DFT results

formula  symmetry  system  experiment  theory  remark  result
hexagonal BN  No. 187  (0001) in-plane biaxial strain of -1%  unstrained BN (P-6m2): optical gap 6.04 eV (deep-UV cryogenic micro-photoluminescence of the exciton)  HSE  -  computed band gap 5.76 eV
monoclinic AlGaInN3  No. 8  -  -  GGA-PBE  doubtful  m_h* (harmonic average over directions) 0.400 m_0
trigonal Se3TeW2  No. 156  (0001) in-plane biaxial strain of -1%  -  PBE+D3(BJ)  -  m_h* (harmonic average over directions) 1.066 m_0; ΔE vs. the undeformed cell 2.931 meV/atom; mean biaxial stress (tension positive) -2.229 GPa
trigonal Mg4Se3Te  No. 156  -  -  GLLB-SC  -  m_h* (harmonic average over directions) 0.578 m_0
trigonal MgO2Zn  No. 156  -  -  LDA  doubtful; without LO-TO splitting  maximum zone-center phonon frequency (no LO-TO splitting) 555 cm⁻¹
AsGaSe2Te  -  ultrathin sheet  -  GGA-PBE  -  computed band gap 0.19 eV
L12 Ni3Si  -  +2% biaxial strain parallel to (001), zero out-of-plane strain  -  AM05  -  minimum optical phonon frequency ω_min at the Γ point (imaginary modes negative) 193.2 cm⁻¹
monoclinic CrMoN2  No. 8  (100) in-plane biaxial strain of -1.2%  -  LDA  doubtful: the cells may differ in a second way, such as a distortion that only some of them made, so their differences needn't come from the stated change  density of states within about 0.4 eV of the Fermi energy 0.510 states/eV per atom
rhombohedral BLiS2  No. 160  at the lattice parameters of LiBSe2  -  GGA-PBE  -  minimum optical phonon frequency ω_min at the Γ point (imaginary modes negative) -125.4 cm⁻¹
orthorhombic BaO3Ti  -  (001) in-plane biaxial strain of -1%  unstrained BaO3Ti (Amm2): volume 12.87 Å³/atom (diffraction)  rigid-ion Morse (force field)  doubtful  atomic volume 12.6 A^3/atom
tetragonal HfO4Zr  No. 115  under an applied pressure of 3 GPa  -  GGA-PBEsol  -  atomic volume 10.8 A^3/atom
PtCuAl2  P-3m1  -  -  GGA-PBEsol  -  volumetric mass density 8.156 g/cm^3; mean nearest-neighbour (NN) spacing 2.535 Å; lattice parameter a 3.799 Å; lattice parameter c 5.092 Å; average nearest-neighbor distance at the 8-coordinate Pt site 2.537 Å
VP2  C2/m  -  -  GGA-PBEsol  -  ΔE_f -0.74 eV/atom
rhombohedral Sb2Te3  No. 166  -  -  CHGNet 0.3.0+D3(BJ) (machine-learned potential)  -  minimum optical phonon frequency ω_min at the Γ point (imaginary modes negative) 14.52 cm⁻¹
tetragonal HfO7SnSr3  No. 107  -  -  r²SCAN  -  computed E_g^dir 4.134 eV
orthorhombic FNa2PrTe2  No. 65  -  -  GGA-PBE  -  total magnetic moment per atom 0.34 μB per atom
orthorhombic AlCoMoTi  No. 47  (010) in-plane biaxial strain of +3%  -  GGA-PBE  -  lattice parameter a 3.301 Å; unit-cell parameter b 3.982 Å; lattice parameter c 4.412 Å; volumetric mass density 6.577 g/cm^3; mean nearest-neighbour (NN) spacing 2.586 Å; minimum distance from Co to its nearest neighbors 2.586 Å
tetragonal AlBi2MnO6  No. 123  under an applied pressure of 8 GPa  -  r²SCAN  -  density of states within about 0.2 eV of the Fermi energy 0.108 states/eV per atom; spin polarisation in the vicinity of the Fermi level 37.54 %; max. atomic spin moment m_s 3.112 Bohr magnetons
CaHgF3  R3c  -  -  GGA-PBEsol  -  ΔE_f -2.58 eV/atom
wurtzite GeSi  No. 186  (11-20) in-plane biaxial strain of -2.4%  -  Tersoff (force field)  -  minimum optical phonon frequency ω_min at the Γ point (imaginary modes negative) 120.8 cm⁻¹
YBi2O4Cl  P4/mmm  +2.25% uniaxial strain along [001]  -  GGA-PBE  -  electron effective mass m* 0.28 m_0
tetragonal Ga2Pd  No. 140  -  -  PET-MAD-S 1.6 (machine-learned potential)  -  minimum optical phonon frequency ω_min at the Γ point (imaginary modes negative) 75.23 cm⁻¹
orthorhombic Na2Ni2O7Si2  No. 40  -  -  PBE+U  -  ΔE_f -2.36 eV/atom
rhombohedral INi2P  No. 166  -  -  MACE-MPA-0 (machine-learned potential)  doubtful: it relaxed to a cell whose proportions differ from the given one's by over 8%  ΔE_f -0.11 eV/atom